GGA-PBEsol predicts that cubic WTe2 (tungsten ditelluride) in Pa-3 has an average volume per atom of 23.9 Å³ per atom. GGA-PBEsol gives inverse Heusler CoMn2Sb a density of electronic states g(E) within roughly 0.2 eV on either side of the Fermi level of 0.812 states/eV per atom, an average band velocity magnitude at EF of 1.360 10⁵ m/s, a spin polarisation near the Fermi level of 95.37 % and a largest local magnetic moment (spin contribution) of 2.940 μ_B. GFN1-xTB (tight binding) predicts that orthorhombic ordered Sn0.1Ge0.9 in Imm2 (under uniaxial strain of +1.6% in the [001] direction, other dimensions fixed) has a density of electronic states g(E) within roughly 0.2 eV on either side of the Fermi level of 0.026 states/eV per atom, an E_strained − E_unstrained of 1.932 meV atom⁻¹ and an applied uniaxial stress (σ > 0 for tension) of 1.554 GPa. LDA gives orthorhombic AgCoGe2 in Pmn21 a density of electronic states g(E) within roughly 0.2 eV on either side of the Fermi level of 0.399 states/eV per atom. GGA-PBE gives tetragonal Co2P2Sr in I4/mmm (uniaxial strain ∥ [001]: -0.8%) a magnetization M of 0.14 Bohr magnetons per atom. GGA-PBE predicts that L11 CuNi (remark: without LO-TO splitting) has a highest Γ-point phonon frequency of 279 cm^-1. GGA-PBEsol gives orthorhombic Hf2Si6Ti in C222 a density of 6.963 g/cc, an average nearest-neighbour interatomic distance of 2.605 Å, a lattice constant a of 4.823 Å, a b-axis lattice constant of 8.433 Å, a c of 6.724 Å and a mean bond length between the Hf site and its 10 nearest neighbours of 2.751 Å. In experiments on AsPdSe (P213) at ambient pressure, the volume is 18.87 Å³/atom (diffraction). rev-vdW-DF2 gives orthorhombic AsPdSe in Immm (pressure: 5 GPa) an average volume per atom of 18.0 Å³ per atom. PBE+D3(BJ) gives monoclinic Hf2Se3Te3Zr in Cm (uniaxial strain ∥ [010]: +1%) an average volume per atom of 26.9 Å³ per atom. r²SCAN gives TiTaRe2 in Pmmm a theoretical bandgap of 0.00 eV. MACE-MPA-0 (machine-learned potential) predicts that trigonal As3In4N8Y in P3m1 has an E_f of 0.15 eV atom⁻¹. WC predicts that tetragonal NiPtRuTi in P4mm has a theoretical bandgap of 0.00 eV. MACE-MPA-0 (machine-learned potential) predicts that tetragonal CoPdPt in I4mm has a frequency of the lowest Γ-point optical mode (negative values denote imaginary frequencies) of 102.9 cm^-1. WC predicts that monoclinic Al4Ge4LuSr in P2/m ((001) in-plane biaxial strain of +2.4%) has a density of electronic states g(E) within roughly 0.2 eV on either side of the Fermi level of 0.245 states/eV per atom. PET-OMAD-S+D3(BJ) (machine-learned potential) predicts that trigonal SSeZr in P3m1 has a compression modulus of 47 GPa. LDA predicts that Ag3Cu3In2 in Pm has a density of electronic states g(E) within roughly 0.2 eV on either side of the Fermi level of 0.292 states/eV per atom. LDA gives orthorhombic HfO9Sr3TiZr in Amm2 ((100) in-plane biaxial strain of -1.5%) a theoretical bandgap of 2.62 eV. PET-OMAD-S+D3(BJ) (machine-learned potential) gives cubic BiBr6Cs2Tl in Fm-3m ((001) in-plane biaxial strain of -2.4%) an E_strained − E_unstrained of 8.272 meV atom⁻¹ and an average in-plane normal stress (+ tensile, − compressive) of -1.530 GPa. vdW-DF-C09 predicts that orthorhombic HfN3TiW in Imm2 has a density of electronic states g(E) within roughly 0.2 eV on either side of the Fermi level of 0.393 states/eV per atom. HSE06@PBE gives orthorhombic ordered Ba0.5Sr0.5ZrO3 in Amm2 a theoretical direct gap Eg,dir of 5.411 eV. GGA-PBE predicts that a nanosheet of GaHgSSe (remark: doubtful) has an E_vac − EF of 6.00 eV. GGA-PBE predicts that rhombohedral Au2I3 in R-3c has a theoretical bandgap of 0.00 eV. GGA-PBE predicts that AlNO4 in P3221 has a lattice constant a of 4.490 Å, a c of 10.56 Å, a density of 2.836 g/cc and an average nearest-neighbour interatomic distance of 1.449 Å. When InN (P63mc) is measured, the volume is 15.39 Å³/atom (diffraction). GFN1-xTB (tight binding) predicts that rock-salt InN in Fm-3m has an average volume per atom of 14.3 Å³ per atom.